{"formula": "3C-SiC", "sg": "F-43m", "case": "(110) surface, 12.4 Å film, hydrogen-capped", "experiment": "bulk SiC (3C, F-43m): smallest direct gap = 6.0 eV (298 K)", "xc": "DFT-PBE", "calculated direct gap E_g,dir [eV]": 1.822}
{"formula": "(010)-oriented monoclinic BiInS3 surface", "sg": "#11", "case": "3.9 Å film", "experiment": "BiInS3 (Pnma): band gap = 1.3 eV (film, 500 nm, optical absorption)", "xc": "HSE06@PBE", "calculated direct gap E_g,dir [eV]": 3.098}